crystal & symmetry & system & functional & result & measured \\
\hline
Ag2MoO4 & Fd-3m & on the r2SCAN structure & G0W0 from r2SCAN, plus r2SCAN's shift by spin-orbit coupling & calculated direct band gap 3.84 eV & optical gap = 3.38 eV (the highest of five samples, the lowest being 3.30 eV, at an unstated temperature, by diffuse reflectance, on a powder) \\
monoclinic Ca$_8$ZnAl$_2$ intermetallic & C2/m & - & r²SCAN & NN Ca–Al separation 3.16 Å; NN Ca–Zn separation 3.18 Å & - \\